First-principles data

Formula  Symmetry  System  Method  Remark  Result  measured
La4As2O4S5  No. 1  -  r2SCAN  signs depend on the cell's orientation  electronic contribution to the Pockels coefficient r11 -1.84 pm/V; electronic contribution to the Pockels coefficient r13 -0.30 pm/V; electronic contribution to the Pockels coefficient r22 -1.03 pm/V; electronic contribution to the Pockels coefficient r51 -0.34 pm/V; electronic contribution to the Pockels coefficient r63 -0.13 pm/V; electronic contribution to the Pockels coefficient r23 0.22 pm/V  -
Mg2Ti3O8  No. 186  holes  HSE06 + spin-orbit coupling  -  Seebeck coefficient (1e+18 cm⁻³ doping, 900 K) 892 μV K⁻¹; Seebeck coefficient (1e+19 cm⁻³ doping, 900 K) 694 μV K⁻¹; Seebeck coefficient (1e+20 cm⁻³ doping, 900 K) 495 μV K⁻¹; Seebeck coefficient (1e+21 cm⁻³ doping, 900 K) 296 μV K⁻¹  -
alpha-BiBr  No. 12  -  r2SCAN+rVV10  -  Bi root mean square displacement (1D RMSD) at 0 K 0.039 Å; Br root mean square displacement (1D RMSD) at 0 K 0.054 Å  -
Cr2TiO5  No. 63  at 600 K  r2SCAN+U  -  lattice thermal conductivity 13 W/m·K; κL (isotopically pure) 13 W/m·K; lattice thermal conductivity at a grain size of 100 nm 8.2 W/m·K; thermal diffusivity of the lattice 3.9 mm²/s; CV 3.41 MJ/(m³ K); heat-capacity-weighted anharmonic linewidth (% of frequency) 2.2  -
GdCo2B2  No. 139  -  PBEsol  -  current-weighted MFP at 300 K 11 nm; transport spin polarization P (majority minus minority) 6 %  -
Hf3Ni2Si3  No. 63  -  r2SCAN  -  maximum phonon frequency 416 1/cm; arithmetic mean of the phonon frequencies 223 1/cm; equivalent Debye temperature for the first phonon frequency moment 428 K; largest frequency gap in the phonon band structure 76 1/cm; ZPE 41.5 meV atom⁻¹; cV(298 K) 0.241 J/g·K  -
Hg2GeO4  Fddd  -  r2SCAN+rVV10  -  average volume per atom 14.3 Å^3/atom  volume 14.35 Å³/atom (diffraction)
SrH4P2O6  No. 2  -  r2SCAN+rVV10  -  shortest H–O bond length 0.99 Å; shortest H–P bond length 1.40 Å; shortest P–O bond length 1.50 Å; shortest Sr–O bond length 2.49 Å  -
Ba2Ho(BO3)2Cl  P21/m  -  r2SCAN  without LO-TO splitting  highest Γ-point phonon frequency 1348 1/cm  -
Mg2ZnN2  No. 139  -  r2SCAN + spin-orbit coupling  The undoped crystal's own electrons and holes change the coefficient by 10 μV/K or more up to 10¹⁸ per cm³ at 600 K and up to 10¹⁹ at 900 K, and the second set's often at heavier doping and lower temperature too. Those values, of which some even have their sign reversed, hang on the gap, and on giving electrons and holes the same relaxation time. r2SCAN usually makes a gap too narrow. HSE06 gives these bands a gap of 1.33 eV  intrinsic a-axis conductivity per unit relaxation time (σa/τ) at T = 600 K 0.019 ×10¹⁸ per Ω m s; intrinsic a-axis conductivity per unit relaxation time (σa/τ) at T = 900 K 0.36 ×10¹⁸ per Ω m s; conductivity-to-relaxation-time ratio (undoped, c direction, 600 K) 0.016 ×10¹⁸ per Ω m s; conductivity-to-relaxation-time ratio (undoped, c direction, 900 K) 0.29 ×10¹⁸ per Ω m s  -
Bi3ScS6  No. 148  n-type carriers  r2SCAN + spin-orbit coupling  The undoped crystal's own electrons and holes change the coefficient by 10 μV/K or more up to 10¹⁸ per cm³ at 900 K, and the second set's often at heavier doping and lower temperature too. Those values hang on the gap, and on giving electrons and holes the same relaxation time. r2SCAN usually makes a gap too narrow. HSE06 gives these bands a gap of 1.78 eV  Seebeck coefficient (1e+18 cm⁻³ doping, 600 K) -670 μV K⁻¹; Seebeck coefficient (1e+19 cm⁻³ doping, 600 K) -471 μV K⁻¹; Seebeck coefficient (1e+20 cm⁻³ doping, 600 K) -273 μV K⁻¹; Seebeck coefficient (1e+21 cm⁻³ doping, 600 K) -76 μV K⁻¹  -
ordered W0.25Mo0.75S2  No. 187  -  r2SCAN  -  fixed-lattice dE_VBM/dT at 300 K -0.01 meV/K; VBM ZPR (fixed lattice) 1 meV; VBM renormalization at 300 K without thermal expansion 0.00 meV  -
Rb2ThF6  No. 189  n-type carriers  r2SCAN + spin-orbit coupling  -  peak relaxation-time-normalized power factor at 300 K 3.4 ×10¹⁰ W/(m K² s); peak relaxation-time-normalized power factor at 600 K 4.2 ×10¹⁰ W/(m K² s); peak relaxation-time-normalized power factor at 900 K 4.4 ×10¹⁰ W/(m K² s)  -
Y3Ag3TeS8  No. 166  -  r2SCAN  -  Ag root mean square displacement (1D RMSD) at 0 K 0.066 Å; Y root mean square displacement (1D RMSD) at 0 K 0.045 Å; Te root mean square displacement (1D RMSD) at 0 K 0.039 Å; S root mean square displacement (1D RMSD) at 0 K 0.056 Å  -
AgInHfS4  No. 74  -  HSE06 + spin-orbit coupling  -  intrinsic a-axis conductivity per unit relaxation time (σa/τ) at T = 900 K 0.00045 ×10¹⁸ per Ω m s; intrinsic b-axis conductivity normalised by the relaxation time τ at 900 K 0.00045 ×10¹⁸ per Ω m s; conductivity-to-relaxation-time ratio (undoped, c direction, 900 K) 0.00042 ×10¹⁸ per Ω m s  -
CsNdTe2  No. 166  -  r2SCAN+rVV10  -  average self-force constant of Cs 28 N/m; average self-force constant of Nd 90 N/m; average self-force constant of Te 68 N/m  -
Y6UO12  R-3  electrons  HSE06 + spin-orbit coupling  The electrons are so heavy that they may hop rather than move in bands, which the calculation assumes  Seebeck coefficient (1e+18 cm⁻³ doping, 600 K) -760 μV K⁻¹; Seebeck coefficient (1e+19 cm⁻³ doping, 600 K) -562 μV K⁻¹; Seebeck coefficient (1e+20 cm⁻³ doping, 600 K) -362 μV K⁻¹; Seebeck coefficient (1e+21 cm⁻³ doping, 600 K) -153 μV K⁻¹  -
TiTa3O6  No. 148  at 300 K  r2SCAN+U  -  frequency at which the normalised accumulated lattice thermal conductivity reaches 50% 50 1/cm; frequency at which the normalised accumulated lattice thermal conductivity reaches 90% 98 1/cm  -
1T-Gd2CCl2  No. 164  at 300 K  r2SCAN+rVV10  -  median MFP of heat-carrying phonons 43 nm; median vg of heat-carrying phonons 2.3 km s⁻¹; thermal-conductivity-weighted median phonon lifetime 13 ps  -
ScAl3C3  No. 194  n-type carriers  HSE06 + spin-orbit coupling  -  Seebeck coefficient (1e+18 cm⁻³ doping, 300 K) -498 μV K⁻¹; Seebeck coefficient (1e+19 cm⁻³ doping, 300 K) -302 μV K⁻¹; Seebeck coefficient (1e+20 cm⁻³ doping, 300 K) -126 μV K⁻¹; Seebeck coefficient (1e+21 cm⁻³ doping, 300 K) -37 μV K⁻¹  -
Cu2CdSnSeS3  No. 8  -  r2SCAN + spin-orbit coupling  The undoped crystal's own electrons and holes change the coefficient by 10 μV/K or more up to 10¹⁸ per cm³ at 300 K, up to 10¹⁹ at 600 K and up to 10²⁰ at 900 K, and the second set's often at heavier doping and lower temperature too. Those values, of which some even have their sign reversed, hang on the gap, and on giving electrons and holes the same relaxation time. r2SCAN usually makes a gap too narrow. HSE06 gives these bands a gap of 0.97 eV  undoped thermopower S at 300 K with relaxation time inversely proportional to the DOS -311 μV K⁻¹; undoped thermopower S at 600 K with relaxation time inversely proportional to the DOS -140 μV K⁻¹; undoped thermopower S at 900 K with relaxation time inversely proportional to the DOS -93 μV K⁻¹  -
YHf2N3  No. 164  -  r2SCAN  -  ħω_p 6.8 eV; square root of the mean-square Fermi velocity 0.95 ×10⁶ m/s; DOS at EF summed over both spin channels 0.25 per eV per atom; electron-phonon coupling parameter λep 0.59; transport e-ph coupling strength (λtr) 0.73; λtr-weighted median phonon energy 24 meV  -
KSmPdO3  C2/m  -  r2SCAN  -  K root mean square displacement (1D RMSD) at 298 K 0.111 Å; Sm root mean square displacement (1D RMSD) at 298 K 0.077 Å; Pd root mean square displacement (1D RMSD) at 298 K 0.068 Å; O root mean square displacement (1D RMSD) at 298 K 0.092 Å  -
LiHo3Ge2O8F2  C2/c  at 300 K  r2SCAN  -  median MFP of heat-carrying phonons 38 nm; median vg of heat-carrying phonons 2.8 km s⁻¹; thermal-conductivity-weighted median phonon lifetime 12 ps  -